{"compound": "WRe3Te8", "space_group": "Imm2, #44", "method": "LDA", "enthalpy of formation [eV per atom]": 0.23}
{"compound": "rock-salt HfN", "space_group": "Fm-3m", "method": "PBE", "stiffness matrix element C44 [GPa]": 116.4, "VRH Poisson's ratio": 0.259, "polycrystalline longitudinal sound velocity [km s⁻¹]": 5.915, "polycrystalline shear wave velocity [km s⁻¹]": 3.372, "Θ_D (elastic) [K]": 492.1, "experimental value": "C44 150 GPa (295 K, neutron scattering), Poisson's ratio 0.28 (sound velocity), Debye temperature 291 K (NaCl type, 298 K, diffraction, X-ray Debye-Waller factors)"}
{"compound": "Mg3ZnO4", "space_group": "Cmmm, #65", "method": "PBE", "bulk modulus K [GPa]": 156}
{"compound": "ZnSn3O4", "space_group": "I4mm", "method": "PBE+D3(BJ)", "remark": "without LO-TO splitting", "highest phonon wavenumber at q = 0 (without LO–TO splitting) [cm^-1]": 551}
{"compound": "GeSi2O6", "space_group": "C222, #21", "system": "at 3 GPa", "method": "PBE", "electron effective mass [m0]": 0.55}
{"compound": "RbCdBr3", "space_group": "P63/mmc, #194", "method": "WC", "remark": "doubtful: it includes the strain energy of another functional's geometry", "energy relative to the Pm-3m phase [meV per atom]": -27.16}
{"compound": "GeSiO4", "space_group": "Cmmm, #65", "system": "(001) biaxial strain, ε = -1.5%", "method": "PBEsol", "lowest ω_opt(Γ) (< 0 if imaginary) [cm^-1]": 176.9, "mean electronic dielectric constant ε_∞": 3.852}
{"compound": "Ge3N4", "space_group": "P31c, #159", "method": "PBEsol0", "calculated minimum direct energy gap [eV]": 4.537}
{"compound": "Zr2SiGe", "space_group": "Pmmm, #47", "method": "PBEsol", "atomic volume [Å³ per atom]": 18.1}
{"compound": "Ga3SbAs2", "space_group": "P3m1, #156", "method": "LDA", "atomic volume [Å³ per atom]": 24.1}
{"compound": "zinc-blende GaN", "system": "(001) biaxial strain, ε = +2.4%", "method": "PBEsol", "atomic volume [Å³ per atom]": 11.6, "experimental value": "unstrained GaN (P63mc): volume 11.52 Å³/atom (diffraction)"}
{"compound": "TiSiO4", "space_group": "F-43m, #216", "method": "PBE", "remark": "without LO-TO splitting", "highest phonon wavenumber at q = 0 (without LO–TO splitting) [cm^-1]": 1052}